formula; symmetry; case; functional; calculated band gap [eV]; lab value
Ca1 Cl4 K2; C2/m; -1% biaxial strain in the (010) plane; HSEsol; 6.35; -
K2Mg2AsSb; P4mm; -; HSE; 1.77; -
Al1 Cu1 I4; I-4; -; DD-RSH-CAM; 5.12; -
O1 Si1 Ti2; R3m; -; HSE; 0.00; -
In4S2Te3Se; P1; -2% biaxial strain in the (010) plane; DD-RSH-CAM; 2.05; -
Cu1 In1 Ni1 Pd1; I-4m2; -; HSE12; 0.00; -
Pd1 Ru1 Ti4; P4/mmm; -1% biaxial strain in the (001) plane; GGA-PBEsol; 0.00; -
ordered K0.75Rb0.25TlS; P3m1; -; r²SCAN; 1.91; -
In1 Se1; I4/mcm; -; HSE; 0.43; In1 Se1 (hexagonal): band gap = 1.32 eV (30 K)
Au1 Cl2 I1 K1 Rb3; Pm; -; HSE; 3.78; -
Nb1 O4 Sr2; I4/mmm; -; r²SCAN; 0.00; -
P1 Si1; R-3m; -; HSE06+D3(BJ); 0.60; P1 Si1 (Cmc21): band gap = 1.71 eV
Nb2 Si2 W1; P4/mbm; -; HISS; 0.00; -
Co2 Rh1 Ti1; P4/mmm; -; HISS; 0.00; -
ordered BaSe0.75Te0.25; I4/mmm; +1% uniaxial strain along [110]; WC; 1.62; -
In1 Sb2 Se1; P-1; -; WC; 0.00; -
Mg2 O4 Si1; P-3m1; -1.2% uniaxial strain along [1-100]; HSE12; 7.23; unstrained Mg2 O4 Si1 (forsterite, Pnma): band gap = 7.8 eV
m-HfO2; -; -; HLE17; 4.36; band gap = 5.8 eV (monoclinic)
Al6P5As; P3m1; at 1.5 GPa; MS2; 1.59; -
thortveitite-type In2Ge2O7; C2/m; -; r2SCAN0; 5.00; band gap = 4.43 eV
Ir2 Ti1 W1 Y1; I-4m2; -; HSE; 0.00; -
ordered LiIn0.5Al0.5S2; I-4; -; EV93; 3.58; -
K2GeSeTe; P21/m; -; HISS; 1.40; -
La1 Pt2 Sc1 Zn1; I-4m2; on the lattice of SrScPt2Zn; HSE; 0.00; -
ordered In0.2Ga0.2Al0.6N; Imm2; -; TASK; 3.11; -
Hf2 In3 Mg6 Zr1; C2/m; at 6 GPa; r²SCAN; 0.00; -
Li3 P1 Se3 Te1; Cm; +1.5% biaxial strain in the (100) plane; HSE; 2.48; -
Z-phase TaCrN; P4/nmm; -; HSE; 0.00; -
K2GeAs2; Ibam; -; DD-r2SCANH; 1.99; -
ordered Hf0.5Zr0.5SiO4; I-4; -2.4% biaxial strain in the (001) plane; HSEsol; 6.18; -
Al2 O4 Sr1; Pnma; on the lattice of CaAl2O4; DD-r2SCANH; 7.96; unstrained Al2 O4 Sr1 (P21): band gap = 6.5 eV
Al2 Ga4 N4 P1 Sb1; Cm; -1.5% biaxial strain in the (100) plane; HSE; 0.00; -